Q: What does PET-OMat-S (machine-learned potential) give for ordered Sn0.75Si0.25C (space group P-43m) (-1.2% (001) biaxial strain)?
A: The volume per atom is 14.5 Å³ per atom.

As measured, CdS (F-43m) has a volume of 24.81 Å³/atom (diffraction).
Q: What does LAK give for zinc-blende cadmium sulfide?
A: The volume per atom is 26.5 Å³ per atom.